crystal & space group & case & experiment & theory & remark & result \\
\hline
Zr₂Si₃C₅ & P3m1 & - & - & PET-OMat-S (machine-learned potential) & - & elastic constant C44 11.76 GPa; Poisson's ratio (Hill average) 0.361 \\
InSc₂YN₄ & P2/m & +3.6% biaxial strain in the (001) plane & - & LAK & - & volume 14 Å³/atom \\
monoclinic VAg₃O₄ & - & -2.25% biaxial strain in the (001) plane & - & hybrid DFT (HSE06) & - & calculated smallest direct gap 2.493 eV \\
B2 MoW & - & - & - & DFT (PBE) & - & density of states within about 0.2 eV of the Fermi level 0.524 states/eV per atom; mean Fermi velocity 6.207 10⁵ m/s; energy relative to the P21/m structure -10.53 meV/atom \\
Al₃Cu₈Ni & I4̄m2 & on the lattice of NiCu8Sn3 & - & DFT (PBE) & - & density of states within about 0.4 eV of the Fermi level 0.372 states/eV per atom \\
PtTiS₄ & P3̄m1 & - & - & optB88-vdW & - & volume 20 Å³/atom \\
Cu₂O & Pn3̄m & +1.5% uniaxial strain along [110] & unstrained Cu2O (Pn-3m): volume 12.97 Å³/atom (diffraction) & MACE-MPA-0 (machine-learned potential) & - & volume 13 Å³/atom \\
Fe2Co3Pd3 & Pmmm & - & - & MACE-MPA-0 (machine-learned potential) & - & formation energy 0.0 eV/atom \\
Al₂AsSb & P4̄m2 & on the lattice of Ga2AsSb & - & DFT (PBE) & - & bulk modulus 55 GPa \\
Sr₂RbCsI₆ & P4/mmm & at 2 GPa & - & HSE06@PBE & - & calculated smallest direct gap 4.730 eV \\
Sc₂YLaO₆ & P3̄m1 & +3% biaxial strain in the (10-10) plane & - & MACE-MPA-0 (machine-learned potential) & - & volume 15 Å³/atom \\
CoNiSr₂O₆ & P4/mmm & - & - & WC & doubtful: it includes the strain energy of another functional's geometry & formation energy -1.8 eV/atom \\
rocksalt ScSe & - & - & - & PBE+D3(BJ) & - & formation energy -1.7 eV/atom \\
GeSSe & - & isolated sheet, +1.2% uniaxial strain in its plane, at right angles to a shortest lattice vector & - & DFT (r2SCAN) & doubtful & electron affinity 5.6 eV \\
Mg2GeZnO4 & P4/mmm & - & - & DFT (r2SCAN) & - & density 4.936 g/cm³; mean distance to the nearest neighbour 2.190 Å; lattice constant a 4.387 Å; lattice constant c 4.381 Å; mean distance from the Ge site to its 6 nearest neighbours 2.193 Å \\
Ca₆N₂PSb & P4/mmm & - & - & DFT (PBEsol) & - & calculated smallest direct gap 0.471 eV \\
SnSi₂Ge₃ & Cm & - & - & MACE-MPA-0 (machine-learned potential) & - & shear modulus (Hill average) 29.86 GPa; Young's modulus (Hill average) 77.39 GPa \\
AlInPAs & Pmm2 & on the lattice of InGaPAs & - & DFT (PBEsol) & - & bulk modulus 71 GPa \\
SnS₂ & I4/m & +1.5% uniaxial strain along [001], other dimensions held & - & DFT (PBEsol) & - & energy relative to the unstrained cell 1.862 meV/atom; uniaxial stress, positive in tension 1.542 GPa \\
wurtzite BP & - & -2% biaxial strain in the (0001) plane & - & PET-OMat-S+D3(BJ) (machine-learned potential) & - & energy relative to the unstrained cell 13.66 meV/atom; mean in-plane stress, positive in tension -9.906 GPa \\
VW2Ge3Si3 & Cm & -1.5% biaxial strain in the (001) plane & - & DFT (PBEsol) & - & volume 14 Å³/atom \\
SnZr₂Pb₃O₉ & P4mm & - & - & DFT (PBE) & - & calculated smallest direct gap 2.567 eV \\
TiSrO₃ & Amm2 & - & TiSrO3 (cubic perovskite): smallest direct gap 3.75 eV (Γ-Γ) & DFT (r2SCAN) & - & calculated smallest direct gap 2.679 eV \\
GeCrTe3 & R-3 & -2% biaxial strain in the (0001) plane & unstrained GeCrTe3 (trigonal, R-3): density 6.091 g/cm³ (293 K, calculated from X-ray cell); unstrained GeCrTe3 (R-3): a = 6.809, c = 20.444 Å (270 K, diffraction) & PBE+D3(BJ) & - & lattice constant a 6.684 Å; lattice constant c 20.15 Å; density 6.486 g/cm³; mean distance to the nearest neighbour 2.575 Å; shortest distance from Te to its first shell of neighbours 2.583 Å; longest distance from Te to its first shell of neighbours 2.727 Å \\
SnGeSi₄N₈ & Pm & +1.5% uniaxial strain along [001] & - & GFN1-xTB (tight binding) & - & volume 12 Å³/atom \\
SnGe3Si2N8 & Pm & -1.6% biaxial strain in the (001) plane & - & DFT-LDA & - & calculated smallest direct gap 2.422 eV \\
cubic AlLaO₃ & Pm3̄m & at 9 GPa & AlLaO3 (perovskite, R-3c) at ambient pressure: band gap 5.6 eV & HSE06@PBE & - & calculated band gap 5.3 eV \\
VGeSi & Fdd2 & - & - & DFT (PBEsol) & - & density of states within about 0.2 eV of the Fermi level 0.604 states/eV per atom \\
CrAgS₂ & R3m & -1% uniaxial strain along [0001] & CrAgS2 (R3m): ordered moment 2.66 μB (for Cr, at 1.5 K, by neutron diffraction, on a powder) & DFT (PBE) & - & largest spin moment on one atom 2.720 μB; energy relative to the unstrained cell 0.724 meV/atom; uniaxial stress, positive in tension -1.172 GPa \\
Al₄Te₂SeS & P3m1 & -2% uniaxial strain along [1-100] & - & HSE06@PBE & - & calculated smallest direct gap 2.043 eV \\
Ge₂BiAsTe₅ & P3m1 & P3m1 order with 20% unlike pairs & - & LAK & - & calculated band gap 0.2 eV \\
ScLuSi₂O₇ & C2 & - & - & AM05 & doubtful: it includes the strain energy of another functional's geometry & formation energy -3.2 eV/atom \\